DFT results

PBEsol predicts that EuZn$_{2}$P$_{2}$ (P$\bar{3}$m1) has a lattice constant a of 4.019 Å, a lattice constant c of 6.724 Å, a density of 6.086 g/cm³, a mean distance to the nearest neighbour of 2.516 Å and a mean distance from P to its 4 nearest neighbours of 2.434 Å. As measured, EuZn2P2 (P-3m1) has a = 4.085, c = 7.002 Å (trigonal anti-La2O3 (CaAl2Si2) type, single crystal, 213 K, single-crystal X-ray diffraction).

PBEsol gives Ga$_{3}$NPAs (Cm) a lattice constant a of 12.22 Å, a lattice constant b of 3.674 Å, a lattice constant c of 5.150 Å and a β of the conventional cell of 114.9 °.

r²SCAN predicts that Bi incorporated on the Ge sublattice (BiGe) (site 2 of 3) in Ge$_{3}$Si$_{11}$ (Cm) (site fraction 1/6) has a lattice constant a of 27.90 Å, a lattice constant b of 3.901 Å, a lattice constant c of 5.533 Å, a mean distance from the doped site to its 4 nearest neighbours of 2.673 Å and a change in volume per atom of 2.121 %.

LDA predicts that Ca$_{2}$Au$_{2}$Pb (P4/mbm) has a lattice constant a of 7.829 Å and a lattice constant c of 3.768 Å. Experiment gives it a = 8.038, c = 3.825 Å (293 K, diffraction).

r²SCAN predicts that high quartz (SiO$_{2}$) has a lattice constant a of 5.062 Å, a lattice constant c of 5.544 Å, a density of 2.433 g/cm³, a mean distance to the nearest neighbour of 1.609 Å and a mean distance from Si to its 4 nearest neighbours of 1.609 Å. Experimentally, it has a = 5.01, c = 5.446 Å (β-quartz) and a density of 2.53 g/cm³ (β-quartz, high-temperature phase).

PBEsol predicts that N incorporated on the O sublattice (NO) (next to 1 Hf, 1 Ti and 1 Zr) in Hf$_{2}$ZrTiO$_{8}$ (C222) (site fraction 1/32) has a lattice constant a of 5.566 Å, a lattice constant b of 10.34 Å, a lattice constant c of 5.575 Å, a mean distance from the doped site to its 3 nearest neighbours of 2.108 Å and a change in volume per atom of 0.298 %.

PBE predicts that a thin film exposing the (10$\bar{1}$0) face of AlN (~14 Å thick) has a lattice constant a of 3.132 Å, a lattice constant b of 5.025 Å, a mean distance to the nearest neighbour of 1.860 Å and a height between the outermost atoms of 11.63 Å.

PBEsol gives ZrO$_{2}$ (P4$_{2}$/nmc) a lattice constant a of 3.576 Å and a lattice constant c of 5.165 Å. In the lab, it shows a = 3.596, c = 5.177 Å (diffraction).

PBE+D3(BJ) gives Pb substituting for Bi (site 3 of 5) in Bi5SbSe6 (P3m1) (1 in 15) a lattice constant a of 4.163 Å, a lattice constant c of 22.84 Å, a mean distance from the doped site to its 6 nearest neighbours of 3.051 Å and a change in volume per atom of -0.181 %.

PBEsol predicts that NbP (I4$_{1}$md) has a lattice constant a of 3.321 Å, a lattice constant c of 11.27 Å, a density of 6.623 g/cm³, a mean distance to the nearest neighbour of 2.516 Å and a mean distance from Nb to its 6 nearest neighbours of 2.521 Å. In the lab, NbP (I41md) shows a = 3.331, c = 11.365 Å and a density of 6.5 g/cm³ (tetragonal, 298 K).

PBE predicts that InGa$_{3}$AlSb$_{5}$ (Cm) has a lattice constant a of 7.718 Å, a lattice constant b of 4.461 Å and a lattice constant c of 18.42 Å.

PBEsol gives BaAg$_{2}$ZrO$_{4}$ (C2/m) a lattice constant a of 12.50 Å, a lattice constant b of 3.439 Å, a lattice constant c of 6.719 Å, a density of 5.915 g/cm³, a mean distance to the nearest neighbour of 2.103 Å and a mean distance from Zr to its 6 nearest neighbours of 2.133 Å.

PBEsol predicts that MoAlB (C2/c) has a lattice constant a of 3.189 Å, a lattice constant b of 13.98 Å and a lattice constant c of 3.092 Å.

PBE gives Pb$_{6}$S$_{3}$SeTe$_{2}$ (C2/m) a lattice constant a of 14.61 Å, a lattice constant b of 4.402 Å, a lattice constant c of 12.46 Å, a density of 7.666 g/cm³, a mean distance to the nearest neighbour of 3.053 Å and a β of the conventional cell of 115.2 °.

PBE gives Li incorporated on the Mg sublattice (LiMg) (site 1 of 2) in clinopyroxene MgGeO$_{3}$ (C2/c) (dopant: Li, 12.5%) a lattice constant a of 9.681 Å, a lattice constant b of 9.137 Å, a lattice constant c of 5.208 Å, a mean distance from the doped site to its 6 nearest neighbours of 2.144 Å and a change in volume per atom of -0.062 %.

rev-vdW-DF2 predicts that O substituting for C in rhombohedral graphite (C) (R-3m) (1 in 32) has a lattice constant a of 2.465 Å, a lattice constant c of 9.895 Å, a mean distance from the doped site to its 3 nearest neighbours of 1.490 Å and a change in volume per atom of -0.887 %.

PBEsol predicts that Cu incorporated on the Zn sublattice (CuZn) in ZnSiP$_{2}$ (P3m1) (dopant: Cu, 11.1%) has a lattice constant a of 3.723 Å, a lattice constant c of 6.229 Å, a mean distance from the doped site to its 4 nearest neighbours of 2.216 Å and a change in volume per atom of -0.967 %.

PBE gives Si$_{3}$C$_{2}$ (Cm) a lattice constant a of 18.14 Å, a lattice constant b of 2.918 Å, a lattice constant c of 4.689 Å, a density of 2.995 g/cm³, a mean distance to the nearest neighbour of 1.858 Å and a β of the conventional cell of 104.7 °.

PBE predicts that Si incorporated on the Ga sublattice (SiGa) (6-fold site) in alpha-Ga$_{4}$GeO$_{8}$ (C2/m) (site fraction 1/8) has a lattice constant a of 12.32 Å, a lattice constant b of 3.040 Å, a lattice constant c of 9.536 Å, a mean distance from the doped site to its 6 nearest neighbours of 1.852 Å and a change in volume per atom of -0.562 %.

PBE gives ZrTiSi4 (Amm2) a lattice constant a of 3.628 Å, a lattice constant b of 3.622 Å, a lattice constant c of 14.24 Å, a density of 4.463 g/cm³, a mean distance to the nearest neighbour of 2.544 Å and a shortest distance between two atoms of 2.409 Å.

PBE gives N incorporated on the O sublattice (NO) (site 3 of 4) in LaTaO$_{4}$ (Cmc2$_{1}$) (site fraction 1/16) a lattice constant a of 3.984 Å, a lattice constant b of 14.85 Å, a lattice constant c of 5.685 Å, a mean distance from the doped site to its nearest neighbour of 2.068 Å and a change in volume per atom of -0.205 %.

r²SCAN predicts that Cl incorporated on the S sublattice (ClS) (site 1 of 3) in Cd$_{5}$BeS$_{3}$Se$_{3}$ (P3m1) (site fraction 1/12) has a lattice constant a of 4.137 Å, a lattice constant c of 20.59 Å, a mean distance from the doped site to its 4 nearest neighbours of 2.751 Å and a change in volume per atom of 1.210 %.

r²SCAN gives ScAlN2 (Cm) a lattice constant a of 5.851 Å, a lattice constant b of 10.08 Å and a lattice constant c of 4.930 Å.

PBE gives Cd incorporated on the Ag sublattice (CdAg) in YAgO$_{2}$ (P6$_{3}$/mmc) (+1.2% biaxial strain in the (0001) plane (indexed on the ordered cell), 1 in 8) a lattice constant a of 3.574 Å, a lattice constant c of 12.48 Å, a mean distance from the doped site to its 2 nearest neighbours of 2.195 Å and a change in volume per atom of 0.947 %.

PBE+D3(BJ) gives HfZrSe2Te2 (Cm) a lattice constant a of 14.29 Å, a lattice constant b of 3.792 Å, a lattice constant c of 6.579 Å, a density of 7.161 g/cm³, a mean distance to the nearest neighbour of 2.734 Å and a β of the conventional cell of 117.3 °.

PBE gives Si substituting for As (site 3 of 5) in Ga3Al3As5Sb (P3m1) (1 in 15) a lattice constant a of 4.086 Å, a lattice constant c of 20.42 Å, a mean distance from the doped site to its 4 nearest neighbours of 2.426 Å and a change in volume per atom of -0.534 %.

PBE gives Y incorporated on the Hf sublattice (YHf) in HfNbC$_{2}$ (Pmmm) (+0.8% equibiaxial strain in (100) ∥ cubic {110}, replacing 1 in every 8) a lattice constant a of 3.236 Å, a lattice constant b of 3.253 Å, a lattice constant c of 4.589 Å, a mean distance from the doped site to its 6 nearest neighbours of 2.356 Å and a change in volume per atom of 0.743 %.

PBE predicts that Ti$_{3}$Ta$_{3}$Al$_{2}$C$_{4}$ (P3m1) has a lattice constant a of 3.098 Å and a lattice constant c of 18.77 Å.

PBE gives N incorporated on the O sublattice (NO) in rutile IrO$_{2}$ (site fraction 1/16) a lattice constant a of 4.540 Å, a lattice constant c of 3.179 Å, a mean distance from the doped site to its 3 nearest neighbours of 1.931 Å and a change in volume per atom of -0.004 %.

r²SCAN gives Cd substituting for Pd (next to 2 Pd, 2 Pt and 6 Si) in IrPtPd2Si4 (Pm) (25% Cd) a lattice constant a of 5.606 Å, a lattice constant b of 3.598 Å, a lattice constant c of 6.048 Å, a mean distance from the doped site to its 10 nearest neighbours of 2.768 Å and a change in volume per atom of 3.646 %.

r²SCAN predicts that Pb incorporated on the Bi sublattice (Pb$_\text{Bi}$) in clinobisvanite (BiVO$_{4}$) (site fraction 1/4) has a lattice constant a of 7.253 Å, a lattice constant b of 11.62 Å, a lattice constant c of 5.130 Å, a mean distance from the doped site to its 8 nearest neighbours of 2.477 Å and a change in volume per atom of -0.011 %.

PBE predicts that TaCo$_{2}$Ag (P4/mmm) has a lattice constant a of 4.021 Å, a lattice constant c of 3.377 Å, a density of 12.37 g/cm³, a mean distance to the nearest neighbour of 2.626 Å and a mean distance from Ag to its 12 nearest neighbours of 2.698 Å.